1. W$_{2}$Zr$_{3}$Si$_{3}$ [P6$_{3}$/mcm]: DFT (PBEsol) volume 16.6 Å^3/atom
2. Ta$_{3}$CN$_{2}$ [Amm2]: DFT (PBE) volume 11.8 Å^3/atom
3. Zn$_{2}$MgO$_{3}$ [Cmc2$_{1}$], Cmc21 ordering, 44% unlike pairs: DFT (PBE) volume 12.3 Å^3/atom
4. ZnSnO2 [P4mm]: SevenNet-0+D3(BJ) (machine-learned potential) (remark: doubtful: it relaxed to a cell whose proportions differ from the given one's by over 8%) volume 15.1 Å^3/atom
5. ordered Sc$_{0.8}$In$_{0.2}$N [R$\bar{3}$m], +1.6% (0001) biaxial strain: DFT (PBE) volume 12.1 Å^3/atom
6. InCu$_{2}$ScO$_{4}$ [P$\bar{3}$m1], -3% (0001) biaxial strain: DFT (PBEsol) volume 12.5 Å^3/atom
7. Sn$_{4}$Ge$_{7}$Si [P3m1], +1.6% (0001) biaxial strain: PET-OMAD-S (machine-learned potential) volume 26.9 Å^3/atom
8. PdCo [P$\bar{6}$m2], uniaxial [11$\bar{2}$0] strain of +2.4%: MEAM (force field) volume 13.3 Å^3/atom
9. 3R-TaS2 [R3m]: DFT (LDA) volume 18.2 Å^3/atom; vs expt.: TaS2 (Fmm2): volume = 35.06 Å³/atom (diffraction)
10. CsCl-type AuCs, P = 2 GPa: PBE+D3(BJ) volume 32.1 Å^3/atom; vs expt.: AuCs (Pm-3m) at ambient pressure: volume = 38.71 Å³/atom (diffraction)
11. ordered Si$_{0.5}$Ge$_{0.25}$Sn$_{0.25}$ [Cm], uniaxial [100] strain of -3.6%: DFT (PBE) volume 24.7 Å^3/atom
12. TiPbO$_{2}$S [P4/mmm]: MACE-MPA-0 (machine-learned potential) volume 15.7 Å^3/atom
13. TiZrS$_{2}$Se$_{2}$ [P3m1]: PBE+D3(BJ) volume 21.1 Å^3/atom
14. In2MoO6 [P-31m]: PET-OMat-S (machine-learned potential) volume 12.2 Å^3/atom
15. Zn$_{3}$P$_{2}$ [P$\bar{3}$m1]: DFT (r2SCAN) volume 16.6 Å^3/atom; vs expt.: Zn3P2 (P42/nmc): volume = 18.59 Å³/atom (diffraction)
16. Ni$_{4}$CoSi$_{10}$ [Immm]: PET-OMat-S (machine-learned potential) volume 13.1 Å^3/atom
17. hexagonal-diamond Ge, uniaxial [11$\bar{2}$0] strain of -1%: PET-MAD-S 1.6 (machine-learned potential) volume 22.9 Å^3/atom; vs expt.: unstrained Ge (Fd-3m): volume = 22.63 Å³/atom (298 K, diffraction)
18. ordered Sn$_{0.2}$Si$_{0.8}$C [R3m], +1.2% (11$\bar{2}$0) biaxial strain: GFN1-xTB (tight binding) volume 11.9 Å^3/atom
19. AlMo$_{3}$ [Immm]: DFT (LDA) volume 14.8 Å^3/atom
20. AuCsO [Cmcm]: PBE+D3 volume 31.5 Å^3/atom; vs expt.: AuCsO (I4/mmm): volume = 26.54 Å³/atom (diffraction)
21. Se [Pm$\bar{3}$m], +3.6% (001) biaxial strain: DFT (PBEsol) volume 22.8 Å^3/atom; vs expt.: unstrained Se (P21/c): volume = 28.47 Å³/atom (173 K, diffraction)
22. LaTaO4 [Cmmm]: DFT (r2SCAN) volume 14.8 Å^3/atom; vs expt.: LaTaO4 (Cmc21): volume = 13.70 Å³/atom (diffraction)
23. Mn6RuPdN2 [P4/mmm]: SevenNet-0 (machine-learned potential) volume 11.3 Å^3/atom
24. CdHgV2O7 [C2]: SevenNet-l3i5 (machine-learned potential) volume 15.3 Å^3/atom